Task: estimate the an independent-particle absorption spectrum (r²SCAN, shifted to HSE06's gap) result for Li2Tl12TiNb6O24 (C2/m, #12).
Answer: calculated offset of the absorption edge above Eg 0.30 eV, birefringence Δn at 589 nm 0.080 and index of refraction at 589 nm 2.21

Q: What does PBEsol give for the (001) facet of TiV11Ga3Si (Cm, #8)?
A: The surface energy γ is 2.40 J m-2.

Q: What does rev-vdW-DF2 give for CuTe2 (Pa-3, #205)?
A: The net spin moment is 0.00 μB/atom.

Task: estimate the r2SCAN result for TiV2Pt (P42/mmc).
Answer: largest local moment 0.80 μB, spontaneous magnetization 0.00 T, magnitude of the spin polarisation P at the Fermi energy 0.00 % and energy of the lowest non-ferromagnetic order relative to the ferromagnetic state -6 meV per magnetic atom

Task: estimate the HSE06 result for SrCaPbZr3O9 (Pnma).
Answer: calculated E_gap 4.46 eV

Task: estimate the r²SCAN+rVV10 result for K2ThCl6 (P-62m).
Answer: maximum zone-center phonon frequency without the nonanalytic correction 266 1/cm, absolute Raman efficiency of the dominant line at wavenumbers greater than 50 cm⁻¹ 74.2 10⁻⁹ per cm and steradian, area of the most intense Raman band as a percentage of the total spectral area 37 % and total Raman scattering efficiency above 50 cm⁻¹ (excluding LO modes) 201.1 10⁻⁹ per cm and steradian

Q: What does r²SCAN+U give for Bi5V3O15 (P1, #1)?
A: The bulk modulus K is 60 GPa.

Task: estimate the r2SCAN result for WC-type WN.
Answer: average volume per atom 10.2 Å³ per atom
When WN (P-6m2) is measured, the volume is 10.23 Å³/atom (diffraction).

Q: What does r2SCAN give for SrAc2H4S2 (I4/mmm, #139)?
A: The modulus of elasticity in shear is 40 GPa and the modulus of elasticity is 98 GPa.

Task: estimate the Boltzmann equation in r²SCAN+U result for Na2AgCu3O6 (C2/m, #12) (temperature: 300).
Answer: orientation-averaged phonon thermal conductivity at room temperature from r²SCAN+U Boltzmann transport calculations 10.27 W/(m K), smallest principal value of the r2SCAN+U lattice thermal conductivity tensor at room temperature 2.28 W/(m K), lattice thermal conductivity anisotropy κ_max/κ_min at room temperature (r2SCAN+U) 11.3, r2SCAN+U average phonon linewidth-to-frequency ratio at room temperature 2.2 % and relative contribution of phonon coherences to the lattice thermal conductivity at room temperature (BTE, r2SCAN+U) 3.67 %

Task: estimate the derived from displacements and Berry phases for the dielectric response (r²SCAN+U) result for NiTa2O6 (Pbcn, #60).
Answer: average frequency of the IR-active modes 118 1/cm

Q: What does phonons at Γ and the response to a field (r²SCAN) give for Ag3Cu3Ta2Te8 (R3m, #160) (temperature: 600, bands: hse06, carriers: electrons, doping: 19)?
A: The zero-frequency dielectric constant ε(0) given to AMSET is 7.9 and the effective polar optical phonon energy is 14 meV.

Task: estimate the r2SCAN result for WOs (P-6m2, #187).
Answer: E_form 0.14 eV atom⁻¹

Task: estimate the PBEsol result for Li2PtIn (F-43m, #216).
Answer: net spin moment 0.00 μB/atom

Q: What does fully quasi-harmonic phonons in HSE06 (with r²SCAN's k-mesh correction) give for GaGePN4 (R3, #146)?
A: The average linear thermal expansion coefficient at room temperature (HSE06, full QHA) is 1.6 ×10⁻⁶ K⁻¹.

Q: What does G0W0 from r²SCAN give for HfGe2O6 (P42/mnm, #136) (start: r²SCAN, carriers: holes)?
A: The single-shot GW effective mass of holes in the lightest direction is 1.99 m_e, the G0W0 hole effective mass along the heaviest direction is 2.49 m_e, the assured valence-band density of states effective mass in the G0W0 approximation is 2.25 m_e, the hole Fermi-surface complexity factor from one-shot GW is 1.1 and the assured G₀W₀ valence-band complexity factor is 1.1.

Task: estimate the r²SCAN, Reuss's bound at 300 K result for theta-Al2O3.
Answer: BR (300 K, r2SCAN) 197.9 GPa
Experimentally, Al2O3 (phase not stated) has a bulk modulus of 252 GPa (300 K).

Q: What does HSE06 give for SnGe5Si4 (P21, #4)?
A: The calculated direct band gap is 0.90 eV, the D_calc is 4.37 g/cm³ and the E_hull (compound itself excluded from the hull) is 46 meV per atom.

Task: estimate the r²SCAN+rVV10, from the Fermi surface result for Y15Bi4Mg5AsSe15 (P4/mmm, #123).
Answer: mean intraband plasma frequency 3.83 eV

Task: estimate the HSE06 result for Ca2CdAs2 (Cmc21, #36).
Answer: average volume per atom 25.7 Å³ per atom
Measurements on it find a volume of 25.44 Å³/atom (296 K, diffraction).

Task: estimate the r2SCAN result for Rh3SnGe2 (P-62m).
Answer: bulk modulus K 163 GPa

Task: estimate the HSEsol result for Li2Ti3Pd2AuIn3 (Imm2, #44).
Answer: net spin moment 0.00 μB/atom

Task: estimate the r2SCAN result for MgIn2I4 (P42/mbc, #135).
Answer: average volume per atom 44.4 Å³ per atom

Q: What does r²SCAN, from the optical spectrum give for Ca2GeSi (Amm2)?
A: The conduction-electron plasma energy is 2.75 eV.